Simulation summary

Measurements on Na3SbS4 (P-421c) find a volume of 23.39 Å³/atom (diffraction). According to optB88-vdW, Na3SbS4 in P-43m has a volume of 29 Å³ per atom.

According to r2SCAN+D3(BJ), InGaS2 in R3m (-2% biaxial strain parallel to (0001)) has a strain normal to the (0001) plane of 1.222 %.